DFT results

TiHfZrTaSe8 in #8 by rev-vdW-DF2 -> volume 23.3 Å³ per atom
TaMnIr6 in #123 by DFT (PBEsol) -> density of states within about 0.2 eV of the Fermi level 0.736 states/eV per atom, spin polarisation near the Fermi level 38.65 %, largest spin moment on one atom 2.862 μB
C14H10 in P21 by PBEsol+D3(BJ) (remark: doubtful) -> mean electron effective mass 3.12 electron masses
CaCrCoC2 in #119 by DFT (PBEsol) (remark: without LO-TO splitting) -> highest zone-center phonon frequency 603 cm⁻¹
Ta4IrCu3 in #47, +2.25% uniaxial strain along [010] by SG4 -> volume 14.9 Å³ per atom
Fe5Pt4Co in #123 by WC (remark: doubtful: it includes the strain energy of another functional's geometry) -> formation energy -0.17 eV per atom
C2Cl4N3P in #63 by r2SCAN+D3(BJ) -> calculated smallest direct gap 3.984 eV
WAl3 in #139 by LAK -> formation energy -0.12 eV per atom
Zn4SeSTe2 in #82 by SevenNet-l3i5 (machine-learned potential) -> lowest optical phonon at the zone centre (negative if imaginary) 57.99 cm⁻¹
Fe6GeSn in #123 by DFT (PBEsol) -> density of states within about 0.2 eV of the Fermi level 0.820 states/eV per atom, spin polarisation near the Fermi level -28.27 %, largest spin moment on one atom 2.598 μB, magnetocrystalline anisotropy (positive for an easy axis) -0.013 meV/atom, magnetocrystalline anisotropy per volume (positive for an easy axis) -0.173 MJ/m³, orbital moment of the most magnetic element 0.044 μB
Zr4IrZn3 in Pmmm by OFR2 (remark: doubtful: it includes the strain energy of another functional's geometry) -> formation energy -0.44 eV per atom
CrPt5 in #6, -1.2% uniaxial strain along [010] by HSE03 -> net magnetic moment 0.00 μB per atom
RuPd2NiSi4 in #6 by PBEsol+DMFT -> largest lasting moment of a d shell in the paramagnet 0.057 μB, largest instantaneous moment of a d shell 1.416 μB, mass enhancement of the quasiparticles 1.095
Al2B5N4As3 in #160 by r2SCAN+rVV10 -> density of states within about 0.4 eV of the Fermi level 0.112 states/eV per atom
NaAu3HfTe4 in #215, +2.4% biaxial strain in the (001) plane by HSE06 hybrid DFT -> mean electron effective mass 0.17 electron masses
Hf2Zr2SSe7 in #156, on the lattice of Hf2Ti2SSe7 by rev-vdW-DF2 -> density of states within about 0.4 eV of the Fermi level 0.149 states/eV per atom
In2Sn in #225 by PET-OMat-S (machine-learned potential) -> lowest optical phonon at the zone centre (negative if imaginary) 81.25 cm⁻¹
Ru3CuAl2 in #156 by r2SCAN meta-GGA -> density 8.614 g/cm³, mean distance to the nearest neighbour 2.591 Å, lattice constant a 2.736 Å, lattice constant c 12.51 Å, mean distance from the Ru site to its 12 nearest neighbours 2.679 Å
InGaAl8As4P6 in #6 by r2SCAN meta-GGA -> density 3.363 g/cm³, mean distance to the nearest neighbour 2.394 Å, lattice constant a 6.850 Å, lattice constant b 3.959 Å, lattice constant c 16.29 Å, β of the conventional cell 98.04 °
Cs2NbBr2I4 in #139 by r2SCAN meta-GGA -> formation energy -1.42 eV per atom
chalcostibite copper antimony disulfide, at 1.5 GPa by MACE-MPA-0 (machine-learned potential) -> volume 20.8 Å³ per atom [observed: CuSbS2 (Pnma) at ambient pressure: volume 20.69 Å³/atom (diffraction)]
LaPdCuZn in #160 by r2SCAN+rVV10 -> volume 19.7 Å³ per atom
KTlO in #12 by HSE12s -> calculated band gap 1.83 eV
ScNbF8 in #38 by DFT (PBEsol) -> formation energy -3.37 eV per atom
SrZn4Ge3 in #123 by WC -> density of states within about 0.2 eV of the Fermi level 0.227 states/eV per atom
Rb3NaAu2Bi2 in #6 by r2SCAN meta-GGA -> volume 36.6 Å³ per atom
Cr2VNb2N5 in #1, P1 order by DFT (PBEsol) (remark: doubtful) -> formation energy -0.90 eV per atom
ZnSe in P63mc by DFT (PBEsol) (remark: without LO-TO splitting) -> highest zone-center phonon frequency 245 cm⁻¹ [observed: ZnSe (zinc blende, F-43m): highest zone-centre phonon 205 cm⁻¹ (powder, 300 K, Raman scattering)]
hexagonal gadolinium oxide in #164, -0.8% biaxial strain in the (11-20) plane by r2SCAN meta-GGA -> mean electron effective mass 0.74 electron masses
NaClF in #139 by SCAN -> hole mass (harmonic mean over directions) 1.779 m_e
C6Cl2N2S4 in P21/c, +1.2% biaxial strain in the (001) plane by DD-PBE0 -> calculated smallest direct gap 2.149 eV
La3LuSc2O9 in #156, -2% biaxial strain in the (0001) plane by HSE06 hybrid DFT -> mean electron effective mass 1.55 electron masses